Computed values

When gadolinium oxide chloride (GdOCl) (P4/nmm) (-3% uniaxial strain along [001]) is calculated with HSE06, the net spin moment is 2.3 μB/atom.
We ran r2SCAN on RhCo3Ni2Ga6 (I4/mmm) (-1.5% biaxial strain in the (110) plane) and found that its lattice parameter a is 4.110 Å, its c-axis length is 17.20 Å, its ρ is 9.326 g cm⁻³, its mean nearest-neighbour distance is 2.498 Å, its min. Co–1NN distance is 2.492 Å and its longest Co bond length in the first coordination shell is 2.530 Å.
We ran BLYP on LiHfIrSn (F-43m) and found that its formation energy per atom is -0.7 eV atom⁻¹.
When Mg3Y3RhAgAu (P-6) is calculated with r2SCAN, the average volume per atom is 22 Å³/atom.
We ran PBEsol on LaAu2Hg2 (I4/mmm) and found that its lowest optical phonon frequency at Γ (imaginary shown as negative) is 42.50 cm^-1.
We ran r2SCAN on AgAl6Sn (P4/mmm) (on the lattice of AgGa6Sn) (remark: doubtful) and found that its D(E) averaged from about 0.2 eV below to about 0.2 eV above E_F is 0.397 states/eV per atom.
We ran PBEsol on Mo3GaC2 (P6_3/mmc) and found that its average volume per atom is 12 Å³/atom.
When CaRuPb2O6 (R-3) (R-3 order with 50% unlike pairs) is calculated with r2SCAN, the D(E) averaged from about 0.4 eV below to about 0.4 eV above E_F is 0.204 states/eV per atom, the spin polarization ratio near the Fermi energy is 37.65 %, the largest on-site spin moment is 1.527 μ_B and the total energy minus that of the R-3 configuration in which 57% of pairs are unlike is 61.20 meV atom⁻¹.
When Y2TaNbSi2 (P-4m2) is calculated with HSE03, the lowest optical phonon frequency at Γ (imaginary shown as negative) is 127.6 cm^-1.
We ran MACE-MPA-0 (machine-learned potential) on Ca3Au2Mg2Sb4 (P-3m1) (remark: without LO-TO splitting) and found that its highest optical phonon frequency at Γ is 234 cm^-1.
When rock salt yttrium monosulphide is calculated with r2SCAN, the elastic constant C44 is 27.26 GPa, the Poisson's ratio (Hill) is 0.288, the isotropic aggregate V_P is 5.911 km s⁻¹, the transverse wave speed c_T in a polycrystalline solid is 3.224 km s⁻¹ and the elastic Debye temperature θ_D is 387.7 K. In experiments on it, the C44 is 30 GPa, the Poisson's ratio is 0.284 (NaCl type, polycrystal), the longitudinal speed of sound is 5.79 km/s (from the elastic constants, on a single crystal), the transverse speed of sound is 3.18 km/s (from the elastic constants, on a single crystal) and the Debye temperature is 358 K (single crystal, calorimetric, low-temperature specific heat).
When Mg4CdZnS6 (P2/m) (at 8 GPa) is calculated with r²SCAN+D4, the average volume per atom is 16 Å³/atom.
We ran PBEsol on Rb2SnH5F (I4mm) and found that its average volume per atom is 17 Å³/atom.
When Mn2FeF9 (C2/c) is calculated with PBE+U, the average volume per atom is 16 Å³/atom.
When Tl3Bi (P6_3/mmc) is calculated with HSE06, the calculated band gap is 0.0 eV.
We ran r2SCAN on Y5NiSe4 (I4/m) (+2.4% biaxial strain in the (001) plane) and found that its strain perpendicular to the (001) plane is -0.772 %.